DFT results

Compound & Symmetry & Method & Elastic constant C$_{33}$ [GPa] & Elastic constant C$_{44}$ [GPa] & Elastic constant C$_{66}$ [GPa] & expt. \\
\hline
B2 TlCl & - & HSEsol & 48.0 & 10.1 & 10.1 & C44 7.84 GPa (cubic, single crystal, 298 K) \\
stibnite Sb$_2$S$_3$ & Pnma & PBEsol & 58.2 & 31.8 & 8.6 & - \\
cubic EuTiO$_3$ & - & LAK & 350 & 108 & 108 & C44 116.3 GPa (cubic perovskite, single crystal, 288 K, resonant ultrasound spectroscopy) \\
C15 ZrMo$_2$ & Fd$\bar{3}$m & rVV10 & 256 & 65.6 & 65.6 & - \\